Computed values

When KSrZrNbO6 (F-43m) is calculated with mBJ, the calculated band-gap energy is 3.25 eV.
When Mo4SSeTe6 (Pm) (+1.5% uniaxial strain along [010], other dimensions held) is calculated with rev-vdW-DF2, the calculated band-gap energy is 0.59 eV.
We ran DFT-HSE06 on rock-salt CsF (Fm-3m) and found that its calculated band-gap energy is 7.38 eV. Experiment gives it a band gap of 9.8 eV (NaCl structure).
When NiS (P42/m) is calculated with RPBE, the calculated band-gap energy is 0.00 eV. Experiment gives NiS (hexagonal NiAs-type, low-temperature phase, P63/mmc) a band gap of 0.15 eV (single crystal, optical reflectivity).
We ran optB88-vdW on PtOS (P4/nmm) and found that its calculated band-gap energy is 0.00 eV.
When BeCl2 (P-3m1) is calculated with GW (G0W0@PBE), the calculated band-gap energy is 8.20 eV.
When a sheet of Al2SeS is calculated with PBE0@PBE, the calculated band-gap energy is 3.49 eV.
We ran PBE0@PBE on MgZn3S2Se2 (P3m1) (+3% uniaxial strain along [1-100]) and found that its calculated band-gap energy is 3.27 eV.